OSn (P6_3mc) was studied in rVV10, where its volume equals 19.9 Å³/atom. Experiment gives OSn (P4/nmm) a volume of 17.48 Å³/atom (diffraction).
ZrAl3-type InPd3 (I4/mmm) was studied in DFT-PBEsol (remark: doubtful: the average over energy may be far from the value at the Fermi level itself, and can even change the other way), where its density of states within about 0.2 eV of the Fermi level equals 0.495 states/eV per atom.